Calculated properties

Calculations on Fe-site vanadium in Fe3Te8 (R-3) (1 in every 9 substituted) with HSE12 yield a net spin moment of the cell of 13 μB and a largest spin moment on one atom of 2.559 μB.
With r2SCAN meta-GGA, we obtain for Ge-site Si (4-fold site) in Ge3La2Rh4Zn (C222) (1 in every 9 substituted) a substitution energy of -0.28 eV.
Calculations on BIn2NP2 (P3m1) with vdW-DF-cx yield a density of states within about 0.4 eV of the Fermi level of 0.102 states/eV per atom.
With LAK, we obtain for CaMg2Pt (Pnma) a density of states within about 0.4 eV of the Fermi level of 0.451 states/eV per atom.
Calculations on a (010)-cut slab of FePd5 (thickness ~11 Å, Pt replacing the outermost Pd atoms) with BEEF-vdW yield a work function of 5.61 eV.
Calculations on a neutral Rh-on-Ca antisite in AlCa2Rh3Si4 (P-4m2) (supercell of 30 atoms) with r2SCAN meta-GGA yield a mean outward shift of the defect site's first shell of neighbours of -0.046 Å and a largest shift of a host atom of 0.300 Å.
With r2SCAN meta-GGA, we obtain for lanthanum fluoride sulfide(11-20) surface (P-6m2) (8.2 Å thick) a theoretical smallest direct gap of 2.458 eV. Measurements on bulk LaSF (P4/nmm) find a band gap of 2.71 eV (powder, diffuse reflectance).
With r2SCAN meta-GGA, we obtain for the (10-10) surface of MoPd5 (P-62m) (12.4 Å film) a work function of 4.76 eV.
With r²SCAN+rVV10, we obtain for a neutral Ni vacancy (5-fold site) in Ca2Ni3CuGa4 (P-4m2) (30-atom cell, from the pure elements) a defect formation energy of 0.76 eV.
Calculations on SrAgSBr (P4/nmm) with GGA-PBEsol yield a volume of 24.8 Å³/atom.
Calculations on BiO6Pb2Sc (P2_1/c) with MACE-MPA-0 (machine-learned potential) (remark: without LO-TO splitting) yield a top optical phonon of 625 cm-1.
Calculations on Zn-site Li in Al3Ru2Zn (P4/mmm) (1 in every 4 substituted) with HSE06 hybrid DFT (remark: doubtful) yield a density of states within about 0.4 eV of the Fermi level of 0.213 states/eV per atom.
With rev-vdW-DF2, we obtain for an atomically thin sheet of Se6Sn2V (C2/m) (1L nanosheet) a density of states within about 0.2 eV of the Fermi level of 0.476 states/eV per atom, a spin polarisation near the Fermi level of 53.75 % and a largest spin moment on one atom of 0.908 μB.
Calculations on Sn-site Au in hexagonal Mn3Sn (P6_3/mmc) (1 in every 6 substituted) with TM yield a density of states within about 0.4 eV of the Fermi level of 0.936 states/eV per atom, a spin polarisation near the Fermi level of -45.76 %, a net spin moment of the cell of 63.5 μB and a largest spin moment on one atom of 3.548 μB.
Calculations on Ga4Al4Te3SeS4 (P3m1) with MS-PBEl (remark: doubtful: it includes the strain energy of another functional's geometry) yield an energy of formation of -0.60 eV/atom.
With r2SCAN meta-GGA, we obtain for barium molybdate(001) surface (P2_1/m) (14.9 Å thick) an electron affinity of 1.55 eV.
Calculations on Sr-site Ca in Ba3PtSr (R-3m) (1 in every 7 substituted) with r2SCAN meta-GGA yield a density of states within about 0.4 eV of the Fermi level of 0.725 states/eV per atom.
Calculations on Hf-site Zr (18-fold site) in Hf2Ni12P7 (P-6) (1 in every 4 substituted) with r2SCAN meta-GGA yield a lattice constant a of 8.930 Å, a lattice constant c of 3.556 Å, a mean distance from the doped site to its 18 nearest neighbours of 2.940 Å and a change in volume per atom of 0.199 %.
With r2SCAN meta-GGA, we obtain for a (001) film of Hf2Pd2Au (about 10 Å thick (on the ordered crystal's own axes), with Ag for the outermost Au) a density of states within about 0.2 eV of the Fermi level of 0.728 states/eV per atom.
Calculations on a neutral Zn-on-Si antisite (8-fold site) in Pt4Sc2Si3Zn (P-4m2) (30 atoms per supercell, pure elements as reference) with r2SCAN meta-GGA yield a defect formation energy of 0.52 eV.
With GGA-PBEsol, we obtain for ordered Hf0.5Ti0.5Ag(110) surface (P4mm) (4.7 Å thick) a density of states within about 0.2 eV of the Fermi level of 1.293 states/eV per atom.
Calculations on Ag2Pt4SSe7 (C2) (small pair separation) with PET-OMAD-S (machine-learned potential) yield an interaction energy of the pair (negative for attraction) of -0.032 eV.
With rVV10, we obtain for BiO6ScSr2 (R-3) a theoretical widest gap near the Fermi level of 2.272 eV and a theoretical gap between filled and empty levels of 2.272 eV.
Calculations on a neutral missing Pd atom in As3Pd2Sr3 (P2_1/m) (32 atoms per supercell, pure elements as reference) with r2SCAN meta-GGA yield a defect formation energy of 0.85 eV.
With r2SCAN meta-GGA, we obtain for B2C2Y (I4/mcm) an energy of formation of -0.58 eV/atom.
With HISS, we obtain for P-site Pt in chalcopyrite-type CuN2P (doped with 6.25% platinum) a theoretical widest gap near the Fermi level of 2.023 eV, a theoretical gap between filled and empty levels of 1.332 eV, a net spin moment of the cell of 1 μB and a largest spin moment on one atom of 0.265 μB.
Calculations on Pb2S3Sn(010) surface (Imm2) (8.8 Å thick) with TASK yield an ionization energy of 3.48 eV.
Calculations on a neutral In self-interstitial in In2NSc6 (Fm-3m) (36 atoms per supercell, pure elements as reference) with MACE-MPA-0 (machine-learned potential) yield a defect formation energy of 2.59 eV.
Calculations on Te-site Cl in Li8N2Te (I4_1md) (1 in every 4 substituted) with r²SCAN+D4 yield a net spin moment of the cell of 1 μB and a largest spin moment on one atom of 0.051 μB.
Calculations on CdCsLiO2 (P-1) with HSEsol yield a theoretical smallest direct gap of 2.919 eV.
Calculations on Ru2SnU2 (P4/mbm) with HSE06 hybrid DFT yield a density of states within about 0.4 eV of the Fermi level of 0.769 states/eV per atom.
With HSE12s, we obtain for the (100) surface of Cd3Zn2S5 (Imm2) (7.9 Å film) a theoretical band gap of 3.01 eV.